Within r2SCAN, titanium orthosilicate (TiSiO4) [P2, No. 3] is found to have a computed smallest direct gap of 4.502 eV.
Within HSE06, ScHf2TaO8 [I-4, No. 82] (+1% biaxial strain parallel to (001)) is found to have a computed smallest direct gap of 5.472 eV.
Within GW (G0W0 from PBE), α-dilithium oxide is found to have a computed smallest direct gap of 7.611 eV.
Within HSE06, Sr2TiN2Br2 [I4/mmm, No. 139] (at 20 GPa) is found to have a computed smallest direct gap of 1.308 eV.
Within PBEsol, cubic perovskite caesium lead bromide (under uniaxial strain of +2% in the [110] direction) is found to have a computed smallest direct gap of 1.403 eV.
As measured, unstrained Li3TaO4 (alloy, Fm-3m) has a smallest direct gap of 4.95 eV (diffuse reflectance). Within PBE, Li3TaO4 [Pmn21] (+1% uniaxial strain along [001]) is found to have a computed smallest direct gap of 5.606 eV.
WMo3S8 [Pmm2] (+2.4% biaxial strain in the (001) plane) was studied in GFN1-xTB (tight binding) (remark: doubtful: it relaxed to a cell whose proportions differ from the given one's by over 8%), where its computed smallest direct gap equals 1.106 eV.
Within HSE06@PBE, AlB7N8 [Cmm2] (-1% uniaxial strain along [100]) is found to have a computed smallest direct gap of 5.468 eV.